According to MACE-MPA-0 (machine-learned potential), Pb2ZrTiO6 (Pmm2) (-0.5% biaxial strain in the (001) plane) (remark: doubtful: it relaxed to a cell whose proportions differ from the given one's by over 8%) has an energy relative to the unstrained structure of 0.138 meV atom⁻¹ and an average in-plane stress (tensile positive) of -0.290 GPa.
According to GGA-PBEsol, PdCuSn8 (C222) has a ΔEf of -0.16 eV/atom.
According to GGA-PBEsol, ordered Ta0.5Nb0.5As0.5P0.5 (Imm2) ((010)-plane biaxial strain: +3%) has an energy relative to the unstrained structure of 23.73 meV atom⁻¹, an average in-plane stress (tensile positive) of 7.710 GPa and a Fermi velocity averaged over the Fermi surface of 3.313 10⁵ m/s.
According to PET-OMat-S (machine-learned potential), Hf2Nb2TiC5 (I4mm) (P = 4 GPa) has a cell volume per atom of 11.5 Å3/atom.
At the PET-OMAD-S (machine-learned potential) level, YScSi2O7 (C2) (+0.5% biaxial strain in the (001) plane) shows a cell volume per atom of 12.2 Å3/atom.
According to revPBE, face-centered cubic Ta has a cell volume per atom of 19.1 Å3/atom. Measurements on Ta (P-421m) find a volume of 18.44 Å³/atom (295 K, diffraction).
At the PET-OMAD-S+D3(BJ) (machine-learned potential) level, ordered W0.5Mo0.5S0.25Se1.75 (P3m1) shows a cell volume per atom of 18.4 Å3/atom.
According to optB88-vdW, TaNbRu2 (P4/mmm) (-1.6% biaxial strain in the (001) plane) has a cell volume per atom of 15.9 Å3/atom.